Simulation summary

formula	symmetry	system	functional	remark	result	observed
Si2Te	Cmcm	-	Boltzmann equation in r²SCAN+D4	without scattering by electrons	directionally averaged lattice thermal conductivity κL at 300 K from the r2SCAN phonon BTE 15.61 W/(m K); smallest principal value of the lattice thermal conductivity tensor at 300 K from the Boltzmann transport equation with r²SCAN 1.15 W/(m K); κ_lat anisotropy (most conductive over least conductive direction) at T = 300 K in r2SCAN with a dispersion correction 23.1	-
Ba2Cu3O5	Cmmm	-	r²SCAN+U, from the elastic constants	-	polycrystalline longitudinal sound velocity 5.32 km/s; polycrystalline transverse sound velocity 2.87 km/s; Debye temperature θD calculated from elastic constants 376 K	-
ZnBeSi2N4	I-4	temperature: 300, mass of: Zn, mass: 27.0	Boltzmann equation in r²SCAN, with Zn's mass set to 27	-	κl,avg (300 K, BTE, r2SCAN, mass of one element modified) 78.96 W/(m K); lattice thermal conductivity along the most conductive direction at 300 K (BTE, r2SCAN, atomic mass of one element changed) 90.41 W/(m K); lattice thermal conductivity along the least conductive direction at 300 K (BTE, r2SCAN, one element's atomic mass modified) 73.24 W/(m K); r2SCAN-BTE phonon thermal conductivity anisotropy factor (highest/lowest direction) at 300 K after changing the atomic mass of one element 1.23; isotopically pure average lattice thermal conductivity at 300 K (r2SCAN, BTE, one element's mass changed) 82.56 W/(m K); mean phonon Γ/ω at 300 K (r2SCAN BTE, atomic mass of one species altered) 0.34 %	-
CaPtGa	Pnma	-	the Boltzmann equation for a metal (r²SCAN, scaled by Ziman's formula, with PBEsol's spin-orbit correction)	-	phonon-limited resistivity at 77 K from the Ziman formula (r2SCAN, including any spin-orbit correction) 8.21 uOhm cm	-
CuCdAlTe3	Cm	-	PBEsol, with HSE06's band energies	-	acoustic phonon contribution to electron resistivity (to the nearest 5%) 5 %; electron momentum relaxation time 120 fs; electron mobility along the highest-mobility axis (full matrix elements) 1600 cm² V⁻¹ s⁻¹; magnitude of the thermoelectric power α for electron doping of 10¹⁸ cm⁻³ within that model 220 μV/K; conduction-band density-of-states mass from the HSE06 band structure 0.14 m_e; density-of-states-mass-weighted electron mobility 71 cm² V⁻¹ s⁻¹	-
Ca3Cu2Ge3	Cmcm	-	r2SCAN	-	formation enthalpy -0.6 eV per atom	-
Hf6NiAl2(21-30) surface	P-62m	no spin	r2SCAN	-	γ_surf 2.1 J m-2	-
Sc6IrO12	R-3	(0001) surface	r2SCAN	-	γ_surf 0.9 J m-2	-
Ni3S2(10-14) surface	R32	no spin	r2SCAN	-	γ_surf 1.1 J m-2	-
BaSnGe3O9	P-6c2	-	r²SCANh	-	average volume per atom 15 Å3/atom	volume = 15.04 Å³/atom (diffraction)
SrCu2O2	I4_1/amd	-	HSE06	-	calculated smallest direct gap 3.19 eV	optical gap = 3.3 eV (tetragonal, direct, approximate)
YSi2	Cmmm	-	r2SCAN	-	ratio of the second-largest to the largest principal plasma energy 0.91; solar absorptivity of a planar surface 39 %; luminous transmittance in daylight (10 nm film) 19 %; localised surface plasmon Q factor (−ε1/ε2) for 633 nm light 0.13; 633 nm reflectivity 62 %; reflectance contrast between polarisations at 633 nm 3 points	-
pyrochlore Sm2Sn2O7	-	temperature: 300	Boltzmann equation in r²SCAN	-	Tr(κL)/3 (r2SCAN, T = 300 K) 5.08 W/(m K); smallest principal value of the lattice thermal conductivity tensor at 300 K from the Boltzmann transport equation with r²SCAN 5.08 W/(m K); anisotropy factor κ_lat(max)/κ_lat(min) at T = 300 K from the BTE with the r2SCAN meta-GGA 1.00; mean relative phonon linewidth at 300 K (r2SCAN) 3.0 %; fraction of the phonon thermal conductivity carried by interband tunneling at 300 K (r2SCAN BTE) 8.66 %	-
Ba3FeTa2O9	P-3m1	-	r2SCAN	-	mass per unit volume 7.81 g cm⁻³; signed distance to the hull of all other phases (positive above) -3 meV per atom; cohesion energy 6.56 eV per atom	-
Cu2VO3(AsO4)	Cm	-	r²SCAN+U	-	mass per unit volume 4.44 g cm⁻³; signed distance to the hull of all other phases (positive above) 9 meV per atom	-
β-NbON	-	-	r²SCANh	without LO-TO splitting	highest phonon wavenumber at q = 0 (without LO–TO splitting) 826 1/cm	-
CsGa3(SeO3)2F6	P6_3mc	-	r²SCAN+rVV10	-	shear modulus μ 30 GPa; Young's modulus 74 GPa	-
W3Se5S	C2/m	-	HSE06	-	calculated band gap 1.4 eV	-
CuAlCl4	P-42c	-	DD-r²SCANH with spin-orbit coupling	-	Eg^dir − Eg (DD-r2SCANH) 0.11 eV	-
Cu2CdSiSeS3	Pmn2_1	-	r2SCAN	-	average volume per atom 20 Å3/atom	-
SrSn3Te4	R-3m	-	r²SCAN+rVV10	-	average volume per atom 33 Å3/atom	-
LiTi2N	P6_3/mmc	-	r2SCAN	-	average volume per atom 14 Å3/atom	-
Sc7Al3(105) surface	Immm	-	r2SCAN	-	WF 3.7 eV	-
MgMn2Si2	I4/mmm	-	Meep, on r²SCAN	-	polarization extinction ratio (PER) of the wire grid at 193 nm 20.3 dB; wire-grid polarizer transmittance at 193 nm 29 %	-